Volume: theory against experiment

NiCu2Zn (P4/mmm): calculated: PBEsol 11.44 Å³/atom; PBE 12.02 Å³/atom; r2SCAN 11.5 Å³/atom; LDA 10.97 Å³/atom; AM05 11.41 Å³/atom | measured: 12.01 Å³/atom (diffraction)
orthorhombic YF3 (Pnma): calculated: PBE 12.94 Å³/atom; LDA 11.33 Å³/atom; RPBE 13.8 Å³/atom; HSE06 12.37 Å³/atom; PBE0 12.25 Å³/atom | measured: 11.95 Å³/atom (diffraction)
antiperovskite K3OI: calculated: LDA 27.14 Å³/atom; r2SCAN 29.71 Å³/atom; HSE06 30.17 Å³/atom; PBE 31.1 Å³/atom; PBEsol 29.25 Å³/atom | measured: 29.49 Å³/atom (diffraction)
CeMgPd (P-62m): calculated: PBEsol 21.77 Å³/atom; PET-OMat-S (machine-learned potential) 22.98 Å³/atom; r²SCAN+rVV10 22.93 Å³/atom; r2SCAN 23.29 Å³/atom | measured: 23.25 Å³/atom (diffraction)